Computed values

DFT-r2SCAN gives silver gallium ditelluride [Amm2] (-2.4% uniaxial deformation along [010]) a density of electronic states g(E) within roughly 0.4 eV on either side of the Fermi level of 0.234 states/eV per atom, a strain energy of 1.861 meV atom⁻¹ and an applied uniaxial stress (σ > 0 for tension) of -0.847 GPa.
SevenNet-l3i5 (machine-learned potential) predicts that MnCo₇ [Fm3̄m] (under biaxial strain of +2% in the (001) plane, other dimensions fixed) has a strain energy of 6.701 meV atom⁻¹ and an average in-plane normal stress (+ tensile, − compressive) of 4.679 GPa.
DFT-HSE06 gives copper dibromide [Pa3̄] (remark: doubtful) a largest local spin magnetic moment μ_spin of 0.392 μ_B. When CuBr2 (C2/m) is measured, the ordered moment is 0.39 μB (for Cu, at 1.8 K, by neutron diffraction, on a powder).
DFT-HSE06 predicts that LaMnP₂ [R3̄m] (remark: doubtful: it includes the strain energy of another functional's geometry) has a formation enthalpy of -0.91 eV atom⁻¹.
DFT (LDA) gives MgMoN2 [P63/mmc] an average electron effective mass of 0.60 m_e.
PET-OMat-S (machine-learned potential) predicts that LiMn₂Rh₃ [P4/mmm] has a frequency of the lowest Γ-point optical mode (negative values denote imaginary frequencies) of 102.1 cm⁻¹.
MACE-MPA-0 (machine-learned potential) gives Sc₃S [Cmcm] an average volume per atom of 20.2 Å3/atom.
DFT-r2SCAN predicts that ordered Cs₀.₅Rb₁.₅S [P4̄m2] has a compression modulus of 17 GPa.
DFT-r2SCAN gives indium monoantimonide [P6̄m2] a density of electronic states g(E) within roughly 0.2 eV on either side of the Fermi level of 0.489 states/eV per atom and a mean carrier speed at the Fermi energy of 11.55 10⁵ m/s.
DFT-HSE06 predicts that Al₆TeO₁₂ [R3̄] has a theoretical minimum direct energy gap of 5.682 eV.
DFT-HSE06 predicts that Ba₂RuCdN [P4/mmm] (cell parameters taken from Ba₂RuZnN) has a C33 of 286.9 GPa, a C44 of 24.94 GPa, a Hill-averaged Poisson ratio of 0.293, a v_L (polycrystal) of 4.030 km/s, a transverse elastic wave velocity in the polycrystal of 2.181 km/s and a θ_D from the mean sound velocity of 247.4 K.
DFT-HSE06 gives PdNiInSn [P4mm] (-3.6% uniaxial deformation along [001]) a theoretical band-gap energy of 0.00 eV.
B3PW91 predicts that brookite titanium(IV) oxide [Pbca] (+0.75% uniaxial deformation along [100]) has a theoretical minimum direct energy gap of 4.038 eV. When unstrained TiO2 (brookite, Pbca) is measured, the band gap is 3.0 eV.
rev-vdW-DF2 predicts that Hf₂VS₆ [R3̄] ((0001) biaxial strain, ε = +1.5%) has a density of electronic states g(E) within roughly 0.2 eV on either side of the Fermi level of 0.532 states/eV per atom, a spin polarisation near the Fermi level of 96.18 %, a largest local spin magnetic moment μ_spin of 1.073 μ_B, a strain energy of 4.078 meV atom⁻¹ and an average in-plane normal stress (+ tensile, − compressive) of 2.210 GPa.
DFT-HSE06 gives Lu₃AlO₆ [Cmc2₁] (under biaxial strain of +3.6% in the (100) plane, other dimensions fixed) a nearest-neighbor distance averaged over all atoms of 2.005 Å, a shortest Lu nearest-neighbour distance of 2.207 Å and a longest center-to-vertex distance in the Lu coordination polyhedron of 2.625 Å.
r2SCAN+SOC gives Y₄Zn₂Al [R3̄m] (cell parameters taken from Ca₄Zn₂Al) a density of electronic states g(E) within roughly 0.2 eV on either side of the Fermi level of 1.050 states/eV per atom.
DFT-r2SCAN gives Mg2TaN3 [C2/c] (+1.5% uniaxial strain along [010]) an average electron effective mass of 0.61 m_e.
optB88-vdW predicts that C₁₆H₁₅ [P1̄] (remark: doubtful) has a harmonic mean of the directional hole effective masses of 2.050 m_e.
DFT-PBEsol predicts that Co₁₀CuRu [Cm] has a density of electronic states g(E) within roughly 0.4 eV on either side of the Fermi level of 1.202 states/eV per atom, a spin polarisation near the Fermi level of -26.60 % and a largest local spin magnetic moment μ_spin of 1.597 μ_B.
rVV10 predicts that NbPtS₄ [P2/m] has a density of electronic states g(E) within roughly 0.2 eV on either side of the Fermi level of 0.625 states/eV per atom.
GW (G0W0@r2SCAN) predicts that gamma-indium(II) selenide ((101̄0) biaxial strain, ε = +1.2%) has a theoretical minimum direct energy gap of 1.439 eV. As measured, unstrained InSe (rhombohedral, R3m) has a smallest direct gap of 1.35 eV.
MS-PBEl predicts that Nb₂CrB₆ [P6/mmm] (cell parameters taken from V₂CrB₆) has a magnetization M of 0.15 μB/atom.
PET-MAD-S 1.6+D3(BJ) (machine-learned potential) gives AlSeCl₇ [P1] a formation enthalpy of -1.11 eV atom⁻¹.
DFT-r2SCAN gives cubic perovskite barium metasilicate (remark: doubtful) a harmonic mean of the directional hole effective masses of 0.948 m_e.